We ran r2SCAN+rVV10 on rhombohedral Si2Se3 (space group R-3) and found that its volume per atom is 28.3 Å3/atom.
We ran r2SCAN+rVV10 on cubic Pd3Sc2S6 (space group I-43m) and found that its volume per atom is 23.2 Å3/atom.
We ran DFT (r2SCAN) on monoclinic ZrWO4 (space group C2/c) and found that its volume per atom is 11.0 Å3/atom.
We ran r2SCAN+rVV10 on YAlAs2 (space group Pmn21) and found that its volume per atom is 23.7 Å3/atom.
When tetragonal beryllium fluoride (BeF2) (space group P42/mnm) is calculated with r2SCAN0, the volume per atom is 15.4 Å3/atom. In experiments on BeF2 (P6222), the volume is 12.43 Å³/atom (diffraction).
When hexagonal Ti2Zn3Sn (space group P-62m) is calculated with DFT (r2SCAN), the volume per atom is 17.5 Å3/atom.
We ran DFT (r2SCAN) on orthorhombic Sc6Ge (space group Amm2) and found that its volume per atom is 23.5 Å3/atom.
We ran DFT (r2SCAN) on cubic La4Mo6O19 (space group I23) and found that its volume per atom is 12.8 Å3/atom.